Computed values

BiPd (space group P63/mmc) by r2SCAN+rVV10 => mean formation energy of a set of vacancies 1.17 eV
N2Nb3 (space group Immm) by r2SCAN => mass per unit volume 8.24 g/cc, energy relative to competing phases 96 meV per atom, energy of cohesion 6.85 eV/atom, electronic density of states at the Fermi level N(E_F) 0.54 per eV per atom
BaSr2MgSi2O8 (space group P-3m1), (01-11) surface by r2SCAN (remark: may be polar) => E_surf 1.88 J m⁻²
CrPb4Sn11Te16 (space group I4/mmm) by r2SCAN+rVV10 => net spin moment 0.13 μB/atom
B2Fe (space group Pnma) by HSE06 => calculated bandgap 1.18 eV
N4ZnZr8 (space group I4/m), (310) face by PBEsol => E_surf 1.82 J m⁻²
CdMg4Te5 (space group I-4) by a fit to the RPA's screening (on r2SCAN's bands) => range-separation parameter 1.10 Å⁻¹
Au2BiIn (space group Pm) by r2SCAN => mass per unit volume 12.89 g/cc, energy relative to competing phases 46 meV per atom, energy of cohesion 2.99 eV/atom, electronic density of states at the Fermi level N(E_F) 0.38 per eV per atom
HfN (space group P63/mmc) by r2SCAN => shear elastic modulus 190 GPa, modulus of elasticity 463 GPa [experimental value: HfN (Fm-3m): Young's modulus 420 GPa (ceramic, 298 K, 5% porosity); HfN (cubic, Fm-3m): shear modulus 202 GPa]
γ-CuTi (space group P4/nmm), (102) face by r2SCAN => E_surf 2.15 J m⁻²
In7NiO32V8 (space group C2/m) by HSE06 => mean atomic volume 13.3 Å³/atom
CaGa2Pd3 (space group P6/mmm) by r2SCAN => enthalpy of formation -0.81 eV/atom
MgO6Ta2 (space group P42/mnm) by DD-RSH-CAM with spin-orbit coupling => calculated bandgap 5.55 eV [experimental value: optical gap 4.28 eV (at an unstated temperature, from the absorption edge in transmission, on a single crystal)]
S2Sc5 (space group C2/c) by LDA => enthalpy of formation -1.16 eV/atom
Ba3CdGa (space group Cmcm) by r2SCAN+rVV10 => enthalpy of formation -0.32 eV/atom
N6Sc5Y (space group C2/m) by r2SCAN => bulk modulus K 203 GPa
IrSiTi (space group Pnma) by r2SCAN => shear elastic modulus 112 GPa, modulus of elasticity 288 GPa
diamond cubic Si (space group Fd-3m), substitutional Cr atom by r2SCAN, against HSE06's band edges => acceptor ionization energy 1.00 eV, deepest defect level measured from the nearest band edge 0.15 eV
GeNiU (space group Pnma), (101) face by RPBE => RPBE-calculated hydrogen adsorption energy ΔE_H* -0.71 eV, RPBE E_ad(OH) -1.51 eV, H adsorption energy minus OH adsorption energy (RPBE) 0.80 eV
C3Ti5Zr (space group C2/m), dilute Mo impurity by r2SCAN => solution energy of Mo 0.09 eV, Mo dissolution enthalpy under solute-saturated conditions 0.35 eV, misfit volume of Mo -8.4 Å^3
Ca2CuGe (space group Amm2) by RPA on RPBE's orbitals, for r2SCAN's lowest face => RPA surface energy 0.65 J m⁻²
Y16Ru15SbO48 (space group P-1) by r2SCAN => bulk modulus K 202 GPa
Ca2Ga2GeO7 (space group P21) by r2SCAN (remark: without LO-TO splitting) => highest optical phonon frequency at Γ 840 cm^-1
MgZnO2 (space group Pna21), (100) surface by r2SCAN => E_surf 1.30 J m⁻²
LaMg3Ag2 (space group P6/mmm) by r2SCAN+rVV10 => calculated bandgap 0.00 eV
CdCu2GeSTe3 (space group Cm) by r2SCAN => mean atomic volume 26.2 Å³/atom
As2O6Sr (space group P-31m) by r2SCAN => crystal elongation from the Wulff construction 1, Wulff shape flatness 1.01, area-weighted mean surface energy from the Wulff construction 0.75 J m⁻², formation energy ΔE_f for a 5 nm crystallite -1.856 eV/atom, Wulff shape sphericity Ψ 0.91, contribution of {0001} to the surface area of the equilibrium crystal shape (ECS) 0.0 %
LiScSb (space group P4/nmm) by r2SCAN+rVV10 => mean atomic volume 24.8 Å³/atom
HgMg3Te4 (space group P-43m), (110) face by r2SCAN+rVV10 => E_surf 0.41 J m⁻²
Cu2GeSe3 (space group Cc), (010) face by RPBE => RPBE-calculated hydrogen adsorption energy ΔE_H* -0.10 eV
Hf5N5Sc (space group C2/m), (010) face by r2SCAN => E_surf 1.68 J m⁻²
A15 SiW3 (space group Pm-3n) by r2SCAN => mean atomic volume 14.8 Å³/atom